First-principles data

r²SCAN gives Se substituting for S (next to 1 Cd and 3 Zn) in CdZnS2 in P3m1 (1 in 18) a lattice constant a of 3.978 Å, a lattice constant c of 6.591 Å, an average nearest-neighbor distance at the 4-coordinate dopant site of 2.522 Å and an atomic volume change ΔΩ/Ω0 of 0.840 %.

PET-OMat-S (machine-learned potential) gives the (11-20) surface of CoAuAl3 in P3m1 (8.2 Å film) a specific surface energy of 1.31 J m-2.

PBE predicts that Sn3GeS6Se2 in C2/m has an enthalpy of formation of -0.39 eV per atom.

rev-vdW-DF2 gives Sn-site Ga in α-tin monosulfide in Pnma (25% Ga) a computed electronic gap between occupied and empty levels of 0.000 eV.

r²SCAN gives a (110) thin film of cobalt (about 8 Å thick) a net spin moment of 1.85 μ_B/atom.

LDA gives a neutral H-site vacancy (site 2 of 2) in Mg3CdH5F3 in Amm2 (24-atom cell) (remark: doubtful: the moment doesn't fit the electron count, so bands are partly filled on this k-mesh) a total spin moment ms of the cell of 0.719 Bohr magnetons and a largest on-site spin moment of 0.084 Bohr magnetons.

r2SCAN+D3(BJ) predicts that a (11-20)-oriented BeSiP2 surface in R3m (10.8 Å film) (remark: doubtful: it includes the strain energy of another functional's geometry) has a specific surface energy of 1.22 J m-2.

r2SCAN+rVV10 gives a neutral V vacancy in VTaC2 in R-3m (28-atom cell, from the pure elements) (remark: doubtful: it includes the strain energy of another functional's geometry) an E_form of 4.56 eV.

r²SCAN predicts that a (010)-oriented Ni3Te2 surface in P21/m (5.6 Å film) has a density of states N(E) averaged over approximately EF ± 0.2 eV of 0.779 states/eV per atom.

LDA predicts that a sheet of 2H-WSSe in P63mc (1 layer) (remark: doubtful) has an ionization energy of 5.08 eV.

PBE+D3(BJ) gives ZrSnS4 in P2/m an average volume per atom of 22.3 A^3/atom.

PBEsol gives a (100)-oriented rutile iridium oxide surface (9.1 Å film) a density of states N(E) averaged over approximately EF ± 0.2 eV of 0.759 states/eV per atom.

rev-vdW-DF2 predicts that a 2D form of ordered WSe1.5Te0.5 in C2/m (1 layer) (remark: doubtful) has an average electron effective mass of 0.50 m0.

PBEsol gives a (100)-oriented Ga2AlSb3 surface in Imm2 (8.7 Å film) an ionization energy of 4.65 eV.

r²SCAN gives diamond cubic silicon in Fd-3m an average volume per atom of 20.2 A^3/atom. In the lab, it shows a volume of 20.02 Å³/atom (298 K, diffraction).

LDA predicts that Ge-site Bi in KAlGeO4 in P31c (1 in 6) has a total spin moment ms of the cell of 1 Bohr magnetons and a largest on-site spin moment of 0.246 Bohr magnetons.